DFT results

rhombohedral GeBi2SeTe3 [No. 160], +3.6% biaxial strain in the (11-20) plane by r2SCAN+rVV10 -> V/N 32.9 Å^3/atom
tetragonal RhWV2 [No. 123], on the lattice of Ti2WRh by HSE06 -> DOS within ~0.2 eV of E_F 0.971 states/eV per atom, avg. Fermi velocity v_F 2.247 10⁵ m/s
MnPt5 [Cmmm], -1% biaxial strain in the (010) plane by PBEsol (remark: without LO-TO splitting) -> ω_max(Γ) 220 cm⁻¹
hexagonal SrLiSb [No. 187] by SevenNet-l3i5 (machine-learned potential) -> V/N 29.3 Å^3/atom; vs experimental value: SrLiSb (Pnma): volume = 27.29 Å³/atom (diffraction)
orthorhombic Cd3NiO4 [No. 47] by AM05 -> net magnetic moment μ 0.00 μB/atom
hexagonal SrLiP [No. 187], -1.2% biaxial strain in the (11-20) plane by LDA -> V/N 20.7 Å^3/atom
monoclinic In4NSb3 [No. 8] by HSE06 -> computed bandgap energy 0.00 eV
cubic SnNi4Lu [No. 216] by r2SCAN -> DOS within ~0.2 eV of E_F 0.804 states/eV per atom, directionally averaged bare plasma frequency 2.937 eV, direction-averaged resistivity scaling figure of merit (ρ_0λ) 17.51 10⁻¹⁶ Ω m²